Computed values

HSE06 predicts that CsMnC3N3 in Fm-3m has a magnetization M of 0.12 Bohr magnetons per atom.
r2SCAN predicts that Mn₃Co₄Pd in P4̄m2 (remark: doubtful: two programs disagree under PBEsol) has a volume of 12.6 Å³/atom.
HSE06 predicts that VWO₄ in Pmn2₁ (remark: doubtful) has a ΔEf of -2.16 eV atom⁻¹.
LDA gives BeCu₂GeS₄ in I4̄ a volume of 16.4 Å³/atom.
HSE06 predicts that Li₇Ag₂ in P3̄1m has a lowest optical-branch frequency at the BZ center (negative for an imaginary mode) of 75.29 cm⁻¹.
r2SCAN predicts that CaNiF₆ in R3̄ has an optical transition energy (median) of 5.262 eV.
rVV10 gives CBrN in R3m a hole eff. mass (directional harmonic avg.) of 1.572 m_0, a VRH shear modulus G of 6.86 GPa, a Hill-averaged Young's modulus of 17.67 GPa, an elastic constant C11 of 15.77 GPa and an elastic constant C12 of 6.19 GPa.
rev-vdW-DF2 gives CaScSb₂ in I4/mmm (under biaxial strain of +1.2% in the (001) plane) a calculated VBM–CBM gap of 0.00 eV.
PET-OMat-S (machine-learned potential) predicts that Sc₂VAsO₈ in Amm2 (under biaxial strain of +2.25% in the (001) plane) has a volume of 13.8 Å³/atom.
PBEsol gives Ti₅Pb₃ in P6₃/mcm (uniaxially strained by +2.4% along [0001]) a density of states within about 0.4 eV of the Fermi energy of 1.082 states/eV per atom, an E_strain of 5.876 meV/atom and a uniaxial stress (tension positive) of 4.197 GPa.
PBEsol gives NiAuSb₄ in P4/mmm a ΔEf of -0.01 eV atom⁻¹.
r2SCAN predicts that ordered Mg₁.₅Zn₀.₅Au in Cmmm (uniaxially strained by -2% along [010]) (remark: doubtful: the k-mesh, or the interpolation on it, may be too coarse) has a density of states within about 0.2 eV of the Fermi energy of 0.246 states/eV per atom.
r2SCAN+D3(BJ) gives C₁₄H₁₀N₄S₄ in C2/m (uniaxially strained by -2.4% along [001]) a volume of 10.7 Å³/atom.
r2SCAN predicts that VCr₂ in P2₁/m (at the lattice parameters of VMo₂) has a density of states within about 0.2 eV of the Fermi energy of 0.917 states/eV per atom.
r2SCAN predicts that Ag₂InSeS₂ in Cc (under biaxial strain of +3% in the (001) plane) has an E_strain of 10.71 meV/atom and an average in-plane stress (σxx + σyy)/2 (tensile > 0) of 2.382 GPa.
HSE06 gives W₃Sn in Pm3̄n a calculated VBM–CBM gap of 0.00 eV.
LDA predicts that Mo₃Pt₂NiSi₃ in P3m1 has a ΔEf of 0.03 eV atom⁻¹.
HSE06 gives half-Heusler TbPtSb a magnetization M of 2.00 Bohr magnetons per atom.
When CsPbBr3 (Pm-3m) is measured, the volume is 40.45 Å³/atom (diffraction). PBEsol gives cubic CsPbBr3 in Pm-3m a volume of 40.6 Å³/atom.
PBEsol gives Co₂Nb₃Ge₄ in C2/m (at the lattice parameters of Co₂Hf₃Ge₄) a magnetization M of 0.11 Bohr magnetons per atom.
MN12-SX predicts that HfZrTaTe₆ in P3m1 has a calculated VBM–CBM gap of 0.00 eV.
r2SCAN gives BaSrNH in Cm (-1% biaxial strain in the (010) plane) a volume of 20.9 Å³/atom.
r2SCAN gives ZrTi₃Si₃Ge in Pm (shear strain of +3.6% between the [100] and [010] directions) a density of states within about 0.2 eV of the Fermi energy of 0.363 states/eV per atom, an E_strain of 5.230 meV/atom and a σ_shear of 2.921 GPa.
r2SCAN gives Ba₂SrY₃Ag₃Sn₃ in Imm2 (under biaxial strain of +2% in the (100) plane) a density of states within about 0.4 eV of the Fermi energy of 0.518 states/eV per atom, an E_strain of 4.453 meV/atom and an average in-plane stress (σxx + σyy)/2 (tensile > 0) of 1.199 GPa.
PBEsol predicts that SnReF₆ in R3̄ has a volume of 16.9 Å³/atom.
r2SCAN predicts that ScAu4As2 in P42/mnm has a mass per unit volume of 12.14 g/cm^3, an average nearest-neighbor distance of 2.713 Å, a lattice parameter along the a axis of 8.185 Å, a cell parameter along the c axis of 4.012 Å and a ⟨d⟩ from the Au site to its 9 NNs of 2.852 Å.
MS1 gives ZnTiN₂ in I4̄2d an electron band mass of 0.73 m_0.
MACE-MPA-0 (machine-learned potential) gives NiHgC6N6 in Fm-3m (remark: without LO-TO splitting) an ω_max(Γ) of 2216 cm⁻¹.
PBEsol gives Ta₄TiFe in C2/m (remark: without LO-TO splitting) an ω_max(Γ) of 260 cm⁻¹.
r2SCAN+D3(BJ) gives Mo₂WVSe₅Te₃ in Pm (pressure: 4.5 GPa) a volume of 20.5 Å³/atom.
v2-sregTM predicts that Co₅Ni in Cmmm (+1.6% strain along [100], no Poisson relaxation) has a magnetization M of 1.56 Bohr magnetons per atom.
r2SCAN predicts that Cd₄Zn₂S₃Te₃ in Cm (under biaxial strain of +0.5% in the (001) plane) has a calculated VBM–CBM gap of 0.57 eV.